Calculated properties

According to r²SCAN+rVV10, Ga3 In1 S1 Se3 (space group P3m1, No. 156) has a harmonic mean of the directional hole effective masses of 0.302 m₀.
According to DFT-PBEsol, C5 Si1 (space group P3m1, No. 156) ((0001) in-plane biaxial strain of +0.75%) has a volume per atom of 7.3 Å^3/atom.
According to r²SCAN+SOC, As5 Ga3 In2 (space group C2, No. 5) has a calculated direct band gap of 0.436 eV. In experiments on Ga0.6In0.4As (alloy, F-43m), the band gap is 0.9 eV (polycrystal, direct, n-type, extrapolated to 0 K, optical absorption).
At the DFT-r2SCAN level, Mo1 Se4 Sn1 (space group P-6m2, No. 187) ((0001) in-plane biaxial strain of +2.25%) shows a DOS within ~0.2 eV of EF of 0.191 states/eV per atom.
According to AM05, B2 Co1 Ni1 (space group P4/mmm, No. 123) has a DOS within ~0.2 eV of EF of 0.496 states/eV per atom and an average electron speed at the Fermi level of 3.368 10⁵ m/s.
At the PET-OMAD-S+D3(BJ) (machine-learned potential) level, HfPtS2Se2 (space group Pm) shows a frequency of the lowest Γ-point optical mode (negative values denote imaginary frequencies) of 78.26 cm^-1.
According to PBE+D3, As1 F1 Mg1 Zn1 (space group P-6m2, No. 187) has a volume per atom of 19.1 Å^3/atom.
At the PET-OMat-S (machine-learned potential) level, Lu2FeAl3 (space group R-3m) shows a ΔEf of -0.40 eV per atom.
According to GW (G0W0@LDA), zinc blende ZnS (space group F-43m, No. 216) (-3.6% biaxial strain parallel to (001), zero out-of-plane strain) has a calculated electronic band gap of 3.68 eV. As measured, unstrained ZnS (zincblende, F-43m) has a band gap of 3.54 eV (300 K, direct).
According to vdW-DF2, Ge3 Si2 Sn3 (space group Cm, No. 8) has a density of states at the Fermi energy of 0.076 states/eV per atom.
At the DFT-PBE level, AuZn (space group Pm-3m) (on the lattice of MnZn) shows a ⟨dNN⟩ of 2.620 Å and a mean distance between the gold site and the 8 closest atoms of 2.620 Å.
According to DFT-r2SCAN, Al1 In1 P2 (space group R3m, No. 160) has an electron effective mass m* of 0.38 m₀.
At the MACE-MPA-0+D3(BJ) (machine-learned potential) level, Al3 In1 O6 (space group Cm, No. 8) shows a volume per atom of 10.9 Å^3/atom.
At the DFT-r2SCAN level, Ga1 S2 Sb1 Te1 (space group Imm2, No. 44) shows a ΔEf of -0.23 eV per atom.
At the SevenNet-0 (machine-learned potential) level, hexagonal La2O3 (space group P-3m1) (+1% biaxial strain in the (0001) plane) shows a volume per atom of 16.7 Å^3/atom. In experiments on unstrained La2O3 (Ia-3), the volume is 18.62 Å³/atom (diffraction).
According to PET-MAD-S 1.6 (machine-learned potential), Ge2 S1 Se3 (space group C2, No. 5) has a G_VRH of 14.51 GPa, a polycrystalline Young's modulus (Hill) of 35.62 GPa, a Poisson's ratio (Voigt–Reuss–Hill average) of 0.227, a longitudinal wave velocity of the polycrystalline aggregate of 3.118 km/s, a transverse acoustic velocity vT in polycrystalline form of 1.852 km/s and a Debye temperature ΘD from the average sound velocity of 203.3 K.